diamond cubic Si in Fd-3m, No. 227 by DFT (LDA) -> calculated band gap 0.48 eV; vs expt.: band gap = 1.11 eV (cubic)
NaTaO<sub>3</sub> in R-3, No. 148 by DFT-PBEsol -> lowest optical phonon at the zone centre (negative if imaginary) 112.2 cm⁻¹
SiPb in Pm-3m by DFT-PBEsol -> density of states within about 0.2 eV of the Fermi level 0.589 states/eV per atom
HfNb2CN2 in I4mm by MACE-MPA-0 (machine-learned potential) -> volume 11.4 Å³/atom
TiTa<sub>2</sub>Nb<sub>2</sub>N<sub>5</sub> in I4/mmm, No. 139 by DFT-r2SCAN -> energy of formation -1.25 eV/atom
HfWO<sub>5</sub> in Pmc2<sub>1</sub>, No. 26 by PBE+U (remark: doubtful) -> mean electron mass 0.93 m_e
tetragonal Sr2HfNbO6 in No. 123 by SevenNet-l3i5 (machine-learned potential) -> lowest optical phonon at the zone centre (negative if imaginary) 31.96 cm⁻¹
Ti<sub>2</sub>NbN<sub>3</sub> in P-3m1, No. 164 by optB88-vdW -> density of states within about 0.2 eV of the Fermi level 0.457 states/eV per atom
MgZnO<sub>2</sub> in R3m, No. 160 by DFT-r2SCAN -> calculated band gap 2.19 eV; vs expt.: MgZnO2 (alloy, P63mc): band gap = 4.5 eV (film)
NiMoP<sub>2</sub> in P6<sub>3</sub>/mmc, No. 194, +2.4% uniaxial strain along [0001] by DFT-r2SCAN -> volume 13.5 Å³/atom
LaNbC<sub>2</sub> in P4/mmm, No. 123 by DFT-PBEsol -> density of states within about 0.2 eV of the Fermi level 0.226 states/eV per atom, mean Fermi velocity 4.489 10⁵ m/s
MnO<sub>2</sub> in Pnnm, No. 58 by DFT (LDA) (remark: not the ground state) -> largest spin moment on one atom 2.900 μB; vs expt.: MnO2 (rutile, P42/mnm): ordered moment = 2.34 μB (for Mn, neutron scattering)
PtPdSe<sub>4</sub> in P2<sub>1</sub>/c, No. 14, +1.6% uniaxial strain along [001] by DFT-PBEsol -> volume 21.3 Å³/atom
ZrSSe, two-dimensional structure by DFT (LDA) (remark: without LO-TO splitting) -> top optical phonon 338 cm-1
ZrTiN<sub>2</sub> in C2/m, No. 12, -3% uniaxial strain along [001] by DFT-PBEsol -> density of states within about 0.4 eV of the Fermi level 0.375 states/eV per atom, energy relative to the unstrained cell 12.10 meV/atom, uniaxial stress, positive in tension -12.20 GPa
2H-WSSe in P63mc, +2% biaxial strain in the (0001) plane by PBE+D3(BJ) (remark: without LO-TO splitting) -> top optical phonon 408 cm-1; vs expt.: WSSe (Janus 2H-type monolayer, P3m1): highest zone-centre phonon = 420 cm⁻¹ (monolayer, 298 K, Raman)
YPbPS in P4/mmm, No. 123, -4.5% biaxial strain in the (001) plane, other dimensions held by DFT-PBE -> energy relative to the unstrained cell 71.83 meV/atom, mean in-plane stress, positive in tension -11.57 GPa
M-YTaO<sub>4</sub> in C2/c, No. 15 by DFT-PBEsol -> calculated smallest direct gap 4.177 eV; vs expt.: band gap = 5.0 eV (transmittance)
Sn<sub>2</sub>ZrTiO<sub>6</sub> in P4mm, No. 99 by DFT (LDA) -> lowest optical phonon at the zone centre (negative if imaginary) -74.56 cm⁻¹, mean electronic relative permittivity 7.146, long-wavelength refractive index (mean over directions) 2.673
AlGa2BN4 in Pm by LAK -> volume 9.9 Å³/atom
Fe2Co4InAl in R-3m, +3.6% biaxial strain in the (0001) plane, other dimensions held by DFT-PBEsol -> largest spin moment on one atom 2.793 μB, energy relative to the unstrained cell 40.49 meV/atom, mean in-plane stress, positive in tension 14.02 GPa
NiCoIn in P63/mmc, at 16 GPa by DFT-PBE -> lattice constant a 4.212 Å, lattice constant c 4.999 Å, density 10.05 g/cm³, mean distance to the nearest neighbour 2.454 Å, shortest distance from In to its first shell of neighbours 2.432 Å, longest distance from In to its first shell of neighbours 2.734 Å
Fe4CoGeC2 in I4/mcm by DFT-PBE -> energy of formation 0.21 eV/atom
Mo<sub>4</sub>S<sub>3</sub>Te<sub>5</sub> in Cm, No. 8, -3.6% uniaxial strain along [010] by r2SCAN+rVV10 -> calculated band gap 0.50 eV
Cd<sub>4</sub>HgS<sub>5</sub> in P3m1, No. 156, P3m1 order with 10% unlike pairs by PBE+D3 (remark: doubtful: it includes the strain energy of another functional's geometry) -> energy relative to the P3m1 order with 20% unlike pairs -0.378 meV/atom
SnPtS<sub>2</sub>Se<sub>2</sub> in P2/m, No. 10 by DFT-HSE06 -> calculated band gap 0.82 eV
NbVSi<sub>4</sub> in P2, No. 3 by DFT-PBE -> net moment 0.00 μB/atom
CsAgO in I4/mmm, No. 139, +2% biaxial strain in the (001) plane, other dimensions held by DFT-HSE06 -> calculated smallest direct gap 2.633 eV
TaTiSi2 in Cmmm by vdW-DF-cx -> density of states within about 0.2 eV of the Fermi level 0.528 states/eV per atom, mean Fermi velocity 4.522 10⁵ m/s
Mn2Ge2Se3Te in Pm, -1.6% uniaxial strain along [100] by rev-vdW-DF2 -> volume 22.0 Å³/atom
Ba<sub>2</sub>FeTaO<sub>6</sub> in P4/mmm, No. 123 by DFT-PBE -> volume 13.9 Å³/atom
PbSrTi2O6 in P4/mmm by revPBE -> hole mass (harmonic mean over directions) 0.520 m_e